Calculations on 1T-niobium(IV) sulfide (P-3m1) with optPBE-vdW yield a bulk modulus B_0 of 40 GPa. When NbS2 (3-layer polytype, R3m) is measured, the bulk modulus is 57 GPa (powder X-ray diffraction in a diamond anvil cell to 14 GPa).
With MEAM (force field), we obtain for orthorhombic PtNi7 (Cmmm) ((001) plane strained biaxially by +1.6%) a strain energy of 4.266 meV per atom and a mean in-plane stress (negative in compression) of 3.778 GPa.
Calculations on orthorhombic Hf2Ni2SiGe3 (Amm2) with PET-OMat-S (machine-learned potential) (remark: without LO-TO splitting) yield a maximum zone-center phonon frequency (no LO-TO splitting) of 450 cm^-1.
With HSE, we obtain for chalcopyrite copper indium ditelluride ((001) plane strained biaxially by -1%) a calculated band gap E_g of 1.0 eV. When unstrained CuInTe2 (chalcopyrite, I-42d) is measured, the band gap is 0.95 eV (298 K).
With HLE17, we obtain for orthorhombic GaAlNBi (Pmn2_1) a reflectance at 589 nm of 44.60 %, a n(589 nm) of 1.868, a k at 589 nm of 2.294, a n(193 nm) of 1.254 and a k at 193 nm of 1.725.
With GGA-PBEsol, we obtain for cubic PtCu3 (Pm-3m) ((110) plane strained biaxially by -1%) (remark: doubtful) an average Fermi velocity of 5.046 10⁵ m/s.
With HSE, we obtain for trigonal V2Ru (P-3m1) a calculated band gap E_g of 0.0 eV.
Calculations on orthorhombic La2Cu2AlInGa4 (Pmm2) ((100) plane strained biaxially by -0.75%) with r²SCAN+D4 yield an electronic density of states near the Fermi level (within about 0.2 eV) of 0.268 states/eV per atom.
Calculations on triclinic InC4Se2F2 (P-1) with r²SCAN+rVV10 yield a calculated band gap E_g of 0.0 eV.
With PBEsol+U, we obtain for tetragonal AgTlCoCl4 (I-4) (parallel (FM) spin order) a magnetic moment per atom of 0.4 Bohr magnetons per atom.
With PET-OMAD-S (machine-learned potential), we obtain for hexagonal Ti5Ta (P-62m) (+2.4% axial strain in the [0001] direction) an atomic volume of 17 Å³ per atom.
Calculations on tetragonal Sc2FeAl4Ga2 (I4/mmm) with GGA-PBEsol (remark: without LO-TO splitting) yield a maximum zone-center phonon frequency (no LO-TO splitting) of 381 cm^-1.
Calculations on tetragonal Ni4AgSn2Sb (I4/mmm) with HSE (remark: doubtful: the k-mesh, or the interpolation on it, may be too coarse) yield an electronic density of states near the Fermi level (within about 0.2 eV) of 0.415 states/eV per atom.
Calculations on rhombohedral Sc4Co2Cu (R-3m) with r²SCAN yield an electronic density of states near the Fermi level (within about 0.2 eV) of 0.642 states/eV per atom.
Calculations on CrC (Fm-3m) (-2% biaxial strain in the (001) plane) with LDA (remark: doubtful) yield a highest spin magnetic moment among all atomic sites of 0.001 μB.
With GGA-PBEsol, we obtain for trigonal Al4N2AsSb (P3m1) (at 15 gigapascals) an electronic density of states near the Fermi level (within about 0.2 eV) of 0.245 states/eV per atom.